Simulation summary

When an Ag₂Ca₄GaIn(112̄0) slab (R3̄m) (d_slab = 7.8 Å) is calculated with DFT-HSE06 (remark: doubtful: it includes the strain energy of another functional's geometry), the γ_surf is 0.68 J m⁻².
When Ag substituting for Si (site 2 of 3) in open-framework Si (Si24) (Cmcm) (1 in 36) is calculated with DFT-PBEsol (remark: doubtful), the total magnetic moment per cell is 0.335 μ_B and the largest single-site spin moment (m_max) is 0.033 μ_B.
We ran PET-OMat-S (machine-learned potential) on a Fe_Co center (next to 11 Co and 1 Si) in Co₈Si (I4/mmm) (site fraction 1/24) and found that its energy of substitution is -0.03 eV.
We ran WC on GeOs₂Si (P2₁) and found that its median optical transition energy is 2.671 eV.
When a neutral Na vacancy in NaSO2Br (P21/m) (30-atom cell) is calculated with DFT-r2SCAN, the computed largest eigenvalue gap in the neighborhood of the Fermi level is 2.036 eV and the computed HOMO-LUMO energy gap ΔEHL is 0.000 eV.
When a Cd₃Hg₂STe₄(112̄0) slab (R3m) (d_slab = 6.8 Å) is calculated with DFT-r2SCAN, the γ_surf is 0.23 J m⁻².
We ran BLYP on a Mg₃Ni₄Sc(110) slab (P4/mmm) (d_slab = 6.5 Å) (remark: doubtful: it includes the strain energy of another functional's geometry) and found that its γ_surf is 1.14 J m⁻².
We ran DFT-r2SCAN on a CdGe₂O₆Sn(001) slab (C2/c) (d_slab = 5.3 Å) and found that its electron affinity is 3.77 eV.
When a slab model of the (112̄0) surface of Al₂H₂Sr (thickness: approx. 14 Å) is calculated with DFT-HSE06, the electronic DOS in a window of about ±0.2 eV centered on the Fermi energy is 0.184 states/eV per atom.
When a slab model of the (110) surface of LiNi₂Si (roughly 10 Å in thickness, outermost Li sites occupied by Mg) is calculated with DFT-r2SCAN, the work function φ is 3.83 eV.
When a Ta_Hf center in Hf₂Pd₉Sn (P4/mmm) (site fraction 1/4) is calculated with DFT-r2SCAN, the lattice parameter along the a axis is 3.977 angstrom, the unit-cell edge length c is 11.96 angstrom, the average bond length at the dopant site (12 nearest neighbors) is 2.777 angstrom and the relative change in volume per atom is -0.549 %.
When O₃SiZn (Pnma) is calculated with revM11, the computed largest eigenvalue gap in the neighborhood of the Fermi level is 12.22 eV and the computed HOMO-LUMO energy gap ΔEHL is 12.22 eV.
Experimentally, undoped AgCd2GaS4 (Pmn21) has a band gap of 2.28 eV (single crystal, 297 K, optical absorption edge). We ran HISS on a Bi_S center (site 3 of 3) in wurtz-stannite AgCd₂GaS₄ (site fraction 1/16) and found that its computed largest eigenvalue gap in the neighborhood of the Fermi level is 1.237 eV, its computed HOMO-LUMO energy gap ΔEHL is 1.237 eV and its total magnetic moment per cell is 1 μ_B.
When delafossite CuAlO2 (R-3m) is calculated with DD-RSH-CAM, the computed largest eigenvalue gap in the neighborhood of the Fermi level is 4.548 eV and the computed HOMO-LUMO energy gap ΔEHL is 4.548 eV.
When As₂Se₆Sn₃ (P3̄) is calculated with DFT-r2SCAN, the lattice parameter along the a axis is 7.296 angstrom and the unit-cell edge length c is 6.811 angstrom.
When Rh substituting for In in delafossite CuInO2 (R-3m) (1 in 7) is calculated with optB86b-vdW, the computed largest eigenvalue gap in the neighborhood of the Fermi level is 0.603 eV and the computed HOMO-LUMO energy gap ΔEHL is 0.603 eV.
We ran HISS on a neutral V_Se center (site 1 of 4) in a sheet of Pt₃Se₄Te₂ (simulation box of 27 atoms) and found that its computed largest eigenvalue gap in the neighborhood of the Fermi level is 0.200 eV and its computed HOMO-LUMO energy gap ΔEHL is 0.066 eV.
We ran HSEsol on the (110) surface of ZrTiPd2 (P4/mmm) (10.8 Å film) and found that its computed VBM–CBM gap is 0.00 eV.
When an Ag₂InMg₂(100) slab (P4/mbm) (d_slab = 3.8 Å) is calculated with mBEEF, the work function φ is 3.95 eV.
When a Zn_Cd center in CdMg₂Se₂Te (Cm) (site fraction 1/6) is calculated with DFT-r2SCAN, the lattice parameter along the a axis is 7.500 angstrom, the lattice parameter b is 13.05 angstrom, the unit-cell edge length c is 7.068 angstrom, the average bond length at the dopant site (4 nearest neighbors) is 2.589 angstrom and the relative change in volume per atom is -1.156 %.
We ran DFT-r2SCAN on an AsISr₂(112̄0) slab (R3̄m) (d_slab = 4.6 Å) and found that its ionization energy is 3.64 eV.
We ran MN12-L on bcc Ta and found that its electronic DOS in a window of about ±0.4 eV centered on the Fermi energy is 1.263 states/eV per atom.
We ran MS0 on a neutral V_Pt center in Pd₄PtSe₈ (R3̄m) (52-atom host supercell, chemical potentials taken from the elemental phases) (remark: doubtful: it includes the strain energy of another functional's geometry) and found that its ΔEf is -0.55 eV.
When Br₂LiRb (Immm) is calculated with DFT (LDA) (remark: doubtful), the hole effective mass (harmonic mean over directions) is 0.961 m0.
We ran DFT-PBEsol on a neutral V_Na center (site 2 of 2) in Na₂O₂Zn (P2₁/c) (simulation box of 40 atoms) (remark: doubtful: the moment doesn't fit the electron count, so bands are partly filled on this k-mesh) and found that its computed largest eigenvalue gap in the neighborhood of the Fermi level is 1.609 eV and its computed HOMO-LUMO energy gap ΔEHL is 0.000 eV.
When a neutral Zr_Zn center in RuZn₃Zr₂ (R3̄m) (24-atom host supercell, chemical potentials taken from the elemental phases) is calculated with DFT (LDA) (remark: doubtful: it includes the strain energy of another functional's geometry), the ΔEf is 0.22 eV.
When In3Ga2Al3N8 (Cmm2) is calculated with DD-PBE0, the computed largest eigenvalue gap in the neighborhood of the Fermi level is 2.221 eV and the computed HOMO-LUMO energy gap ΔEHL is 2.221 eV.
We ran optB86b-vdW on a Cu_Ir center in Ge₂Ir₃Sc₃Si (P31m) (site fraction 1/9) and found that its electronic DOS in a window of about ±0.4 eV centered on the Fermi energy is 0.392 states/eV per atom.
When Si substituting for In in NaInSe2 (R-3m) (1 in 7) is calculated with DFT-r2SCAN, the lattice parameter along the a axis is 3.960 angstrom, the unit-cell edge length c is 20.87 angstrom, the average bond length at the dopant site (6 nearest neighbors) is 2.626 angstrom and the relative change in volume per atom is -1.670 %.
When an AgAlCu(100) slab (P2₁/m) (d_slab = 8.2 Å) is calculated with MACE-MPA-0 (machine-learned potential), the γ_surf is 1.06 J m⁻².
When Li₅Y₃ (Amm2) is calculated with PET-OMat-S (machine-learned potential), the volume per atom is 24.9 A^3/atom.
We ran DFT-HSE06 on the (100) surface of RbKS (Pnma) (12.2 Å film) and found that its γ_surf is 0.24 J m⁻².